Formula  Space group  System  Method  Result  measured
hexagonal GdBrCl  P6_3mc  -  r2SCAN+rVV10  exfoliation energy 13.3 meV/Å²; exfoliation energy without dispersion correction 2.1 meV/Å²  -
tetragonal LuBi2O4I  P4/mmm  lead-on-bismuth substitution  the study of a defect (r2SCAN, against HSE06's band edges, with one trapped carrier's self-interaction removed)  E_f(defect) at EF = (EV + EC)/2 for the most favorable chemical potentials 0.37 eV  -
hexagonal LiReIr2  P-6m2  -  GGA-PBE  volume per atom 14 Å^3/atom  -
B2 YRh  -  (110) facet  GGA-PBE  surface energy σ 1.3 J m⁻²  -
Pd8Zn2P  P4/mmm  (001) surface  RPBE  E_ads(H) from RPBE -0.34 eV; E_ads(S) from RPBE -1.20 eV; RPBE adsorption energy of H relative to that of S 0.85 eV  -
orthorhombic K2PtF6  Pnma  start: r²SCAN  G0W0 from r2SCAN  lowest direct QP gap from one-shot GW starting from r2SCAN 7.34 eV; minimum direct gap minus fundamental gap from G0W0 on top of r2SCAN 0.06 eV  -
β-AgI  -  -  HSE06 hybrid DFT  computed energy gap 2.5 eV  band gap 2.8 eV (wurtzite, 300 K)
orthorhombic FeS2  -  -  r2SCAN+rVV10  volume per atom 13 Å^3/atom  volume 13.61 Å³/atom (diffraction)
HfAs  P-6m2  -  r2SCAN+rVV10  computed energy gap 0.0 eV  -
Rb4MgHgF8  Cmmm  -  r2SCAN+rVV10  net spin moment 0.0 μB per atom  -
monoclinic CdTeO4  P2_1/c  -  r2SCAN+rVV10  volume per atom 12 Å^3/atom  -
tetragonal Hf2Bi  I4/mmm  (001) facet  r2SCAN+rVV10  work function Φ 3.5 eV  -
tetragonal LaPtGe3  I4mm  -  r2SCAN meta-GGA  volumetric mass density 9.02 g/cm^3; decomposition energy ΔEd (compound minus competing phases) 11 meV per atom; cohesive energy Ec 5.05 eV atom⁻¹; density of states at the Fermi level 0.25 per eV per atom  -
Se in 3 µm of silicon, doped to 6e14 cm⁻³  -  -  VASP (PBE, one k-point)  conduction band edge minus last level energy 0.452 eV; log10 dark current -16.6 A/cm²  -
RbY(SO4)2  P-3m1  -  G0W0 from r2SCAN  lowest direct QP gap from one-shot GW starting from r2SCAN 9.06 eV; minimum direct gap minus fundamental gap from G0W0 on top of r2SCAN 0.02 eV  -
orthorhombic KYb3Si5  Cmcm  -  r2SCAN+rVV10  volume per atom 22 Å^3/atom  -